Formula & Space group & System & Functional & Remark & Result & measured \\
\hline
Al2Ru & Fddd & at 8 GPa & LDA & - & isotropic shear modulus μ (Hill approximation) 128.4 GPa; isotropic Young's modulus in the Voigt–Reuss–Hill (VRH) scheme 323.3 GPa; Poisson's ratio νH in the Hill approximation 0.259; longitudinal sound speed in the polycrystalline material 7.694 km/s; transverse acoustic velocity vT in polycrystalline form 4.390 km/s; Debye temperature ΘD from the average sound velocity 619.7 K & Al2Ru (orthorhombic TiSi2 type, Fddd) at ambient pressure: Debye temperature 520 K (ceramic, from elastic constants, ultrasonic pulse echo) \\
Zr6PdSi2 & P-62m & - & PBEsol & - & elastic modulus C33 172.9 GPa; elastic modulus C44 67.28 GPa; Poisson's ratio νH in the Hill approximation 0.303; longitudinal sound speed in the polycrystalline material 5.574 km/s; transverse acoustic velocity vT in polycrystalline form 2.964 km/s; Debye temperature ΘD from the average sound velocity 367.2 K & - \\
AsBiSc2 & R-3m & - & optB88-vdW & - & E_f -1.10 eV/atom & - \\
MgTi3N & Pm-3m & - & r2SCAN & without LO-TO splitting & top zone-centre optical mode 605 1/cm & - \\
SnBeSe2 & P63mc & - & r²SCAN+rVV10 & - & calculated Eg (direct) 1.594 eV & - \\
CMo3N3Nb & P3m1 & - & PBEsol & - & lowest zone-centre optic mode frequency (negative when imaginary) 138.9 1/cm & - \\
Sn3GeSe4 & Pm & - & LDA & - & lowest zone-centre optic mode frequency (negative when imaginary) 32.74 1/cm & - \\
GaNbO4 & I-4 & - & PBEsol & doubtful & orientationally averaged effective hole mass (harmonic average) 3.825 m_0; elastic modulus C11 82.79 GPa; elastic modulus C12 35.58 GPa; elastic modulus C13 51.74 GPa; elastic modulus C33 76.00 GPa; Poisson's ratio νH in the Hill approximation 0.368 & - \\
Ga5InP5Sb & P3m1 & +2.4% biaxial strain in the (0001) plane, other dimensions held & r2SCAN & - & lowest zone-centre optic mode frequency (negative when imaginary) 38.64 1/cm & - \\
Ga2PAs & Pmn21 & - & HSE06 & - & calculated Eg (direct) 2.025 eV & GaP0.5As0.5 (alloy, F-43m): smallest direct gap 2.04 eV (polycrystal, 1e+17 carriers per cm³, 300 K, electroreflectance) \\
BeHgGeTe4 & I-4 & - & SevenNet-0 (machine-learned potential) & - & cell volume per atom 31.1 Å3/atom & - \\
Cu2MgSSe3Si & Cm & - & r2SCAN & - & E_f -0.69 eV/atom & - \\
Al3Cu2 & P-3m1 & on the lattice of Pt2Al3 & HSE12s & - & calculated bandgap energy 0.00 eV & - \\
Ag5Pt & P4/mmm & - & HSE12s & doubtful: it includes the strain energy of another functional's geometry & total-energy difference E − E_P-62m 7.50 meV per atom & - \\
AuIn3As2Te2 & P-4m2 & - & PET-OMat-S (machine-learned potential) & - & cell volume per atom 32.0 Å3/atom & - \\
S6Sn2Zr & R-3 & - & r²SCAN+D3(BJ) & - & cell volume per atom 23.2 Å3/atom & - \\
γ-CMo & P-6m2 & +1% biaxial strain in the (0001) plane & r2SCAN & - & ε⊥ (normal to the (0001) plane) -0.386 % & - \\
AlCuPd2 & Fm-3m & - & MACE-MPA-0 (machine-learned potential) & - & lowest zone-centre optic mode frequency (negative when imaginary) 132.1 1/cm & - \\
ordered Ba2Si0.5Ge0.5S2Se2 & Pm & - & PET-OMat-S (machine-learned potential) & - & E_f -1.49 eV/atom & - \\
Cs2Sn2Cl5I & Amm2 & - & M06-2X & - & calculated bandgap energy 4.15 eV & - \\
BeS4Zn3 & P-43m & - & HSE06 & doubtful: it includes the strain energy of another functional's geometry & alloy formation enthalpy from the F-43m parent compounds ZnS and BeS 23.76 meV per atom & - \\
PbRuF6 & R-3 & - & PBEsol & - & magnetic moment per atom 0.25 μB/atom & - \\
ordered Hg0.5Zn0.5S & Pna21 & - & LDA & - & orientationally averaged effective hole mass (harmonic average) 0.186 m_0 & - \\
c-BN & - & +3.6% uniaxial strain along [111] & r2SCAN & - & lattice parameter a 3.651 Å; ρ_calc 3.389 g/cm³; mean nearest-neighbour (NN) spacing 1.566 Å; minimum first-shell coordination distance d_min of N 1.566 Å; first-shell N bond distance (max.) 1.626 Å; average lateral strain -0.240 % & unstrained BN (cubic, F-43m): density 3.48 g/cm³ (theoretical full density); unstrained BN (zincblende, F-43m): a = 3.615 Å (298 K) \\
MgPb3SnS5 & R3m & -1.2% uniaxial strain along [0001] & PBEsol & - & strain energy 0.641 meV per atom; uniaxial stress (+ tensile, − compressive) -0.718 GPa & - \\
AsGa2N & R3m & - & r2SCAN & - & ρ_calc 5.651 g/cm³; mean nearest-neighbour (NN) spacing 2.095 Å; lattice parameter a 3.597 Å; c 17.96 Å; mean bond length between the N site and its 4 nearest neighbours 2.096 Å & - \\
AlNaSe2 & C2/c & +1.6% biaxial strain in the (001) plane, other dimensions held & HSE06 & without LO-TO splitting & top zone-centre optical mode 426 1/cm & - \\
ordered InSe0.75S0.25 & R3m & +1% uniaxial strain along [11-20] & r²SCAN+D3(BJ)-ATM & - & cell volume per atom 29.0 Å3/atom & - \\
ordered GeS1.5Se0.5 & P-3m1 & - & r2SCAN & - & orientationally averaged effective hole mass (harmonic average) 0.515 m_0 & - \\
CaGaH5 & P21 & - & GW (G0W0@r²SCAN) & - & calculated bandgap energy 4.29 eV & - \\
HfN3NbTi & I4mm & at 3 GPa & HSE06 & - & calculated bandgap energy 0.00 eV & - \\
ordered Sn0.375Si0.125Ge0.5 & P-43m & - & GFN1-xTB (tight binding) & - & highest zone-center phonon frequency of the computed cell 322.4 1/cm; alloy formation enthalpy from the F-43m parent compounds SiGe and SnGe -22.77 meV per atom & - \\